Computed values

Within DFT-PBEsol, Mg4Ga4P3N (I4mm) is found to have a volume of 17.5 Å³ per atom. Within PET-OMat-S (machine-learned potential), Na2YBiTe4 (P2/m) is found to have a volume of 33.0 Å³ per atom. Within HISS, PtNi (R-3m) is found to have a volume of 13.5 Å³ per atom. rock-salt CdSe was studied in DFT-HSE06, where its volume equals 23.0 Å³ per atom. Measurements on CdSe (P63mc) find a volume of 28.05 Å³/atom (diffraction). ordered Mg0.5Cd0.5S0.5Se0.5 (Pmm2) was studied in PET-OMAD-S (machine-learned potential), where its volume equals 25.3 Å³ per atom. Mg3BiClI2 (Pm) was studied in LDA+SOC, where its volume equals 34.8 Å³ per atom. Within DFT (LDA), LaTiSiGe2 (I-4m2) is found to have a volume of 19.0 Å³ per atom. Within DFT (LDA), ordered YP0.25Sb0.75 (Cmmm) is found to have a volume of 26.1 Å³ per atom.